First-principles data

hexagonal HfTiB4 [P6/mmm, #191], 2 + 2 superlattice by PBEsol+DMFT => largest lasting magnetic moment of any d shell in the paramagnetic regime 0.000 μB, maximum equal-time d-shell moment 1.550 μB, quasiparticle mass renormalization 1.053
tetragonal V2Si [I4/mcm, #140], on the lattice of Mo2Si by PBEsol (remark: without LO-TO splitting) => highest phonon wavenumber at q = 0 (without LO–TO splitting) 470 1/cm
tetragonal RbPN2 [I4/mcm, #140] by PET-OMat-S+D3(BJ) (machine-learned potential) => B_0 19 GPa
MgBiS2Br [C2/m] by r²SCAN => volume 24 A^3/atom
ZrCuIn [F-43m] by PBEsol => formation energy -0.3 eV atom⁻¹
tetragonal HfTaInAl [P4mm, #99] by PET-OMat-S (machine-learned potential) => lowest zone-center optical phonon frequency (negative if imaginary) 79.25 1/cm
tetragonal BaLaCoO4 [I4mm, #107] by r²SCAN => mean density of states in a window of roughly ±0.2 eV centred on E_F 0.331 states/eV per atom, spin polarisation in the vicinity of the Fermi level -47.28 %, largest atomic spin magnetic moment 2.334 μB
tetragonal CaLa2Zn [P4/mmm, #123] by HSE06 => B_0 28 GPa
trigonal InMnVF6 [P312, #149] by LDA => largest atomic spin magnetic moment 4.509 μB
ScAlN2 [P4/mmm], at 6 GPa by r²SCAN => volume 10 A^3/atom
NbOI2 [C2] by r2SCAN+D3(BJ) => volumetric mass density 5.519 g/cm^3, average distance from each atom to its closest neighbor 2.332 Å, a-axis lattice constant 15.40 Å, unit cell dimension b 3.903 Å, cell length c 7.530 Å, conventional unit-cell parameter β 105.4 degrees; vs experiment: a = 15.18, b = 3.92, c = 7.52 Å (on the paper's own axes)
monoclinic NaAsS2 [C2/c, #15] by DSH => calculated band gap 2.0 eV; vs experiment: NaAsS2 (P21/c): band gap = 2.23 eV
cubic RbTaF6 [Fm-3m, #225] by PBEsol => calculated band gap 6.5 eV
monoclinic Cd4SSeTe2 [Cm, #8] by SevenNet-0 (machine-learned potential) => volume 32 A^3/atom
Sc4Se3S [Pm-3m] by r²SCAN (remark: doubtful: the k-mesh, or the interpolation on it, may be too coarse) => mean density of states in a window of roughly ±0.2 eV centred on E_F 0.573 states/eV per atom
tetragonal YbCu2Si2 [I4/mmm, #139] by r²SCAN => volumetric mass density 7.635 g/cm^3, average distance from each atom to its closest neighbor 2.489 Å, a-axis lattice constant 3.960 Å, cell length c 9.882 Å, ⟨d_NN⟩ (Cu site, 4-fold coordination) 2.371 Å; vs experiment: a = 3.923, c = 9.987 Å (ThCr2Si2 type, powder, 300 K, X-ray diffraction)
rhombohedral Zr3Nb3Ir2 [R32, #155] by MACE-MPA-0 (machine-learned potential) => lowest zone-center optical phonon frequency (negative if imaginary) 55.94 1/cm
rhombohedral ScAlO3 [R-3, #148] by LDA => electron effective mass m* 2.49 m_0
Zr4PtGa [I422] by PBEsol => electron-phonon resistivity at 300 K 95 μΩ-cm
VPd2Pt [P4/mmm] by r²SCAN => a-axis lattice constant 3.860 Å, cell length c 3.924 Å, volumetric mass density 13.03 g/cm^3, average distance from each atom to its closest neighbor 2.729 Å
tetragonal ZrRu2Sb [P4/mmm, #123] by PBEsol+DMFT => largest lasting magnetic moment of any d shell in the paramagnetic regime 0.031 μB, maximum equal-time d-shell moment 1.455 μB, quasiparticle mass renormalization 1.119
ZrGaAl2 [I4/mmm], at 20 GPa by WC => mean density of states in a window of roughly ±0.2 eV centred on E_F 0.294 states/eV per atom, Fermi velocity averaged over the Fermi surface 6.708 10⁵ m/s
ZrV3CN3 [Amm2] by TM => formation energy -1.1 eV atom⁻¹
rhombohedral SrAg2Al [R3m, #160] by MACE-MPA-0 (machine-learned potential) => volume 26 A^3/atom
monoclinic TiGe3O8 [P2/m, #10] by r²SCAN => lowest zone-center optical phonon frequency (negative if imaginary) 111.0 1/cm, average lattice thermal conductivity at 300 K 23.91 W m-1 K-1, mean κ_lat of the monoisotopic crystal at T = 300 K 24.56 W m-1 K-1
monoclinic Sr2MgB2O6 [C2/m, #12] by HSE06 => calculated band gap 6.6 eV; vs experiment: optical gap = 7.21 eV (single crystal, UV cut-off edge in transmission)
rhombohedral ScGaN2 [R3m, #160] by r²SCAN (remark: without LO-TO splitting) => highest phonon wavenumber at q = 0 (without LO–TO splitting) 707 1/cm
BiAlF6 [R-3] by HSE06 => calculated band gap 7.2 eV
trigonal Cd3MgSe3Te [P3m1, #156] by PBEsol => formation energy -0.6 eV atom⁻¹
rhombohedral Ba2NF [R-3m, #166], at 2 GPa by HSE06 => calculated minimum direct band gap 1.826 eV
trigonal Ba3OS2 [P-3m1, #164], +2.4% uniaxial strain along [1-100] by r²SCAN => lowest zone-center optical phonon frequency (negative if imaginary) 38.01 1/cm
tetragonal MgTiPt6 [P4/mmm, #123] by rev-vdW-DF2 => mean density of states in a window of roughly ±0.2 eV centred on E_F 0.654 states/eV per atom